Within PBE, SrSi (Cmcm) is found to have an average DOS within approximately ±0.2 eV of the Fermi level of 0.378 states/eV per atom and an avg. Fermi velocity v_F of 3.862 10⁵ m/s.
AlB2-type HfB2 (P6/mmm) (external pressure of 2.5 GPa) was studied in AM05, where its average DOS within approximately ±0.2 eV of the Fermi level equals 0.100 states/eV per atom.
Experimentally, Nb (Im-3m) has a plasma energy of 7.21 eV (from infrared Drude fit, optical) and a product of resistivity and mean free path of 3.72 10⁻¹⁶ Ω m² (the material constant of Mayadas et al.). bcc Nb was studied in PBEsol, where its average DOS within approximately ±0.2 eV of the Fermi level equals 1.495 states/eV per atom, its avg. Fermi velocity v_F equals 5.695 10⁵ m/s, its direction-averaged Drude plasma frequency equals 9.374 eV and its directionally averaged resistivity–mean free path product equals 3.861 10⁻¹⁶ Ω m².
beta-LiAl (-1% biaxial strain parallel to (001)) was studied in r2SCAN, where its average DOS within approximately ±0.2 eV of the Fermi level equals 0.133 states/eV per atom, its direction-averaged Drude plasma frequency equals 2.562 eV, its intraband plasma frequency ω_p (E ∥ ab) equals 2.451 eV, its free-carrier plasma energy in the c direction equals 2.770 eV, its directionally averaged resistivity–mean free path product equals 43.85 10⁻¹⁶ Ω m² and its product of resistivity and electron mean free path in the ab plane equals 48.62 10⁻¹⁶ Ω m².
rock-salt ScN (Fm-3m) (+0.75% biaxial strain parallel to (001)) was studied in PW91, where its average DOS within approximately ±0.2 eV of the Fermi level equals 0.021 states/eV per atom, its E_strained − E_unstrained equals 1.572 meV/atom and its mean in-plane normal stress in the tension-positive convention equals 3.133 GPa.
LiGaSb (P63/mmc) was studied in WC, where its average DOS within approximately ±0.2 eV of the Fermi level equals 0.202 states/eV per atom.
TiMoN (P3m1) was studied in WC, where its average DOS within approximately ±0.2 eV of the Fermi level equals 0.400 states/eV per atom and its avg. Fermi velocity v_F equals 4.944 10⁵ m/s.
Within LDA, RhNiAl2 (P4/mmm) is found to have an average DOS within approximately ±0.2 eV of the Fermi level of 0.401 states/eV per atom and an avg. Fermi velocity v_F of 4.758 10⁵ m/s.
Within optB88-vdW, hexagonal NiSb is found to have an average DOS within approximately ±0.2 eV of the Fermi level of 0.569 states/eV per atom and an avg. Fermi velocity v_F of 6.288 10⁵ m/s.
Within LDA, HfPd2In (Fm-3m) is found to have an average DOS within approximately ±0.2 eV of the Fermi level of 0.570 states/eV per atom, an avg. Fermi velocity v_F of 4.632 10⁵ m/s, a shear modulus (VRH average) of 40.84 GPa, a Hill Young's modulus E_H of 113.9 GPa, an elastic modulus C11 of 199.5 GPa and an elastic modulus C12 of 169.2 GPa.
Within PBE, Ti2CN (R3m) (lattice fixed to that of Hf2CN) is found to have an average DOS within approximately ±0.2 eV of the Fermi level of 0.551 states/eV per atom and an avg. Fermi velocity v_F of 3.156 10⁵ m/s.
Within r2SCAN, LaRu2P2 (I4/mmm) is found to have an average DOS within approximately ±0.2 eV of the Fermi level of 0.520 states/eV per atom, a direction-averaged Drude plasma frequency of 4.357 eV, an intraband plasma frequency ω_p (E ∥ ab) of 3.887 eV, a free-carrier plasma energy in the c direction of 5.170 eV, a directionally averaged resistivity–mean free path product of 13.78 10⁻¹⁶ Ω m² and a product of resistivity and electron mean free path in the ab plane of 18.55 10⁻¹⁶ Ω m².